Simulation summary

[r²SCAN+U] CuPO4 (Pnma, orthorhombic): E_form = -1.67 eV/atom
[r²SCAN+U] BiV2O5 (P21/c, monoclinic): volume per atom = 12.1 Å³/atom
[r²SCAN+rVV10] Te2SO3 (P-6m2, hexagonal): density = 3.64 g/cm^3, signed distance to the hull of all other phases (positive above) = 439 meV/atom, cohesive energy (E_coh) = 3.24 eV/atom, density of states at the Fermi level = 0.53 per eV per atom
[r2SCAN] Ti3Al (P63/mmc): E_form = -0.30 eV/atom [experimental value: formation enthalpy = -23.5 kcal/mol (298 K)]
[r2SCAN] WMo2Ni3Si3 (Pnma, orthorhombic): E_form = -0.44 eV/atom
[r2SCAN] Ga2N (C2221, orthorhombic): volume per atom = 14.1 Å³/atom
[r²SCAN+rVV10] Ca2SnS4 (C2/m): G-modulus = 19 GPa, Young's modulus E = 50 GPa
[r2SCAN] CaGaBr3 (R-3c), (01-12) surface: specific surface energy = 0.11 J/m^2
[r²SCAN+rVV10] rock salt barium sulfide: E_form = -2.45 eV/atom [experimental value: formation enthalpy = -464 kJ/mol (298 K)]
[r²SCAN+rVV10] YBiSnO6 (P321, trigonal): density = 7.16 g/cm^3, cohesive energy (E_coh) = 5.12 eV/atom
[r²SCAN+U] Ru2VO5 (Cc, monoclinic): computed VBM–CBM gap = 0.00 eV
[r2SCAN] MgHf3Mo (P3, trigonal): signed distance to the hull of all other phases (positive above) = 36 meV/atom, cohesive energy (E_coh) = 5.30 eV/atom, density of states at the Fermi level = 0.57 per eV per atom
[r2SCAN] SrCa2BiN3 (P21/m, monoclinic): maximum magnetic moment on an individual atom = 0.24 μ_B, Js = 0.00 T, magnitude of the spin polarisation P at the Fermi energy = 22 %
[r²SCAN+D4] Li2WS4 (I-42m): total magnetic moment per atom = 0.00 μB/atom
[r2SCAN] LaInGa2O6 (P-31m, trigonal): density = 5.96 g/cm^3, signed distance to the hull of all other phases (positive above) = 280 meV/atom, cohesive energy (E_coh) = 5.11 eV/atom
[HSE06] CdFe4V2O12 (R3m, rhombohedral): maximum magnetic moment on an individual atom = 3.85 μ_B, Js = 0.00 T, lowest energy among non-FM spin configurations, referenced to FM = -206 meV per magnetic atom
[HSE06] orthorhombic MgGeN2 (Pna21): computed VBM–CBM gap = 4.18 eV [experimental value: MgGeN2 (Pna21): band gap = 4.28 eV (film, optical transmittance)]
[r2SCAN] Sn2Si (Imm2, orthorhombic): density = 4.95 g/cm^3, signed distance to the hull of all other phases (positive above) = 118 meV/atom, cohesive energy (E_coh) = 3.61 eV/atom
[r2SCAN] ScB4 (P4/mbm): G-modulus = 106 GPa, Young's modulus E = 266 GPa
[r²SCAN+rVV10] Cu5InTe4 (P1, triclinic): density = 6.74 g/cm^3, signed distance to the hull of all other phases (positive above) = 31 meV/atom, cohesive energy (E_coh) = 3.47 eV/atom, density of states at the Fermi level = 0.03 per eV per atom
[r²SCAN+rVV10] RuTaO5 (P2/c): total magnetic moment per atom = 0.00 μB/atom
[derived from the RPA on the volume (on r²SCAN's orbitals)] orthorhombic-I hafnia: density calculated in the random-phase approximation = 10.66 g/cm^3 [experimental value: HfO2 (phase not stated): density = 10.2 g/cm³]
[r²SCAN+rVV10] Sr2AlSbO6 (Fm-3m): total magnetic moment per atom = 0.00 μB/atom
[r2SCAN] NbCrPt5 (Immm): density = 17.45 g/cm^3, signed distance to the hull of all other phases (positive above) = 26 meV/atom, cohesive energy (E_coh) = 6.04 eV/atom, density of states at the Fermi level = 0.58 per eV per atom
[r²SCAN+U] NiCoIr2O6 (Pmn21, orthorhombic): maximum magnetic moment on an individual atom = 2.52 μ_B, Js = 0.00 T, magnitude of the spin polarisation P at the Fermi energy = 0.00 %, lowest energy among non-FM spin configurations, referenced to FM = -38 meV per magnetic atom
[r2SCAN] Cs2AgAu(110) surface (Fm-3m, cubic): specific surface energy = 0.17 J/m^2
[r²SCAN+rVV10] In2AlAsP2 (P1): volume per atom = 24.4 Å³/atom
[r²SCAN+rVV10] Ag4ZnS3 (Pca21, orthorhombic): total magnetic moment per atom = 0.00 μB/atom
[r2SCAN] Co3SnSi (R-3m, rhombohedral): maximum magnetic moment on an individual atom = 1.40 μ_B, Js = 0.00 T, magnitude of the spin polarisation P at the Fermi energy = 0.00 %, lowest energy among non-FM spin configurations, referenced to FM = -19 meV per magnetic atom
[PBEsol+DMFT at 600 K with U = 4.1 eV and a fixed double counting, paramagnetic] Ti15CrAl16 (P4/mmm, tetragonal), u: 4.1, double counting: fixed, bands: pbesol, kelvin: 600: band gap of the paramagnetic state from DMFT = 0.0 eV, effective mass enhancement from dynamical mean-field theory = 1.47, Sommerfeld constant per formula unit calculated within DMFT = 102.4 mJ/(mol K²), largest screened local moment along one axis from paramagnetic DMFT = 1.75 μ_B, maximum instantaneous local moment along a single axis (DMFT) = 2.64 μ_B
[r²SCAN+rVV10] Ge3MoSe6 (P1, triclinic): computed VBM–CBM gap = 0.42 eV
[r²SCAN+DMFT on the frontier bands at 600 K] Sr2MoO4 (P21/c, monoclinic): single-axis instantaneous local moment (frontier-band DMFT) = 1.99 μ_B